Simulation summary

We ran r2SCAN+rVV10, corrected for spin-orbit coupling on α-gallium telluride and found that its calculated energy band gap is 1.26 eV. When GaTe (C2/m) is measured, the band gap is 1.66 eV (298 K).

When manganese phosphorus trisulfide [C2/m, no. 12] (after r2SCAN+rVV10 structural relaxation) is calculated with G0W0@r2SCAN+U with spin-orbit coupling, the calculated energy band gap is 3.57 eV. Experimentally, it has an optical gap of 2.94 eV (with localised transitions between d levels at lower energies, at 5 K).

We ran QSGW with the vertex on B2 thallium chloride (after r2SCAN+rVV10 structural relaxation) and found that its calculated energy band gap is 3.91 eV. Measurements on it find a band gap of 3.2 eV (cubic).

When hcp erbium is calculated with r2SCAN+rVV10, the c$_{33}$ is 91.7 GPa, the c$_{44}$ is 31.9 GPa and the c$_{66}$ is 30.3 GPa. Measurements on it find a C33 of 84.7 GPa (295 K, measured values compiled by Hearmon) and a C44 of 27.53 GPa (hcp, 300 K).

When hexagonal diiron phosphide is calculated with optB86b-vdW, the bulk modulus K is 223 GPa. Experimentally, it has a bulk modulus of 165 GPa (powder).

When CsCl-type cesium bromide [Pm-3m, no. 221] is calculated with PBE, the longitudinal sound speed c$_l$ is 2.24 km/s, the transverse sound speed c$_T$ is 1.25 km/s and the θ$_{Debye}$ is 117 K. As measured, it has a longitudinal speed of sound of 2.491 km/s (CsCl type, single crystal, 286 K, Hill average of single-crystal constants, ultrasonic pulse), a transverse speed of sound of 1.408 km/s (CsCl type, single crystal, 298 K, Hill average of single-crystal constants, ultrasonic pulse) and a Debye temperature of 151 K.

When HoMnO3 [P63cm] is calculated with HSE06 (remark: 4f moments left out), the net magnetic moment μ is 0.27 Bohr magnetons per atom.

When D019 Mn$_3$Ge is calculated with r2SCAN0, the volume per atom is 16.6 Å³/atom.

When Ni$_2$NbAl [Fm-3m, no. 225] is calculated with BEEF-vdW, the a-axis length is 6.013 Å. When it is measured, a = 5.97 Å.

When Tl2Ba2CaCu2O8 [I4/mmm] is calculated with RPBE, the spin magnetic moment μ$_S$ on the copper atom is 0.00 Bohr magnetons.

We ran RPBE on dysprosium gallium garnet (Dy$_3$Ga$_5$O$_{12}$) and found that its a-axis length is 12.528 Å. In experiments on Dy3Ga5O12 (Ia-3d), a = 12.307 Å (garnet, 298 K).

We ran r2SCANh on BaAg2SnS4 [I222] and found that its volume per atom is 25.4 Å³/atom. Measurements on BaAg2SnS4 (I222) find a volume of 24.78 Å³/atom (diffraction).

We ran vdW-DF-cx on tetragonal CeC2 [I4/mmm] and found that its spin magnetic moment μ$_S$ on the cerium atom is 0.00 Bohr magnetons. As measured, it has an ordered moment of 1.74 μB (for Ce, 5 K, neutron powder diffraction).

When Zn2PN3 [Cmc21] is calculated with HSE06, the volume per atom is 10.5 Å³/atom.

When cubic scandium oxide [Ia-3, no. 206] is calculated with BLYP, the high-frequency relative permittivity is 4.55. In experiments on it, the electronic permittivity is 4 (from n squared).

We ran PBEsol on Th$_3$Si$_2$ [P4/mbm, no. 127] and found that its volume per atom is 24.8 Å³/atom. As measured, Th3Si2 (P4/mbm) has a volume of 25.50 Å³/atom (diffraction).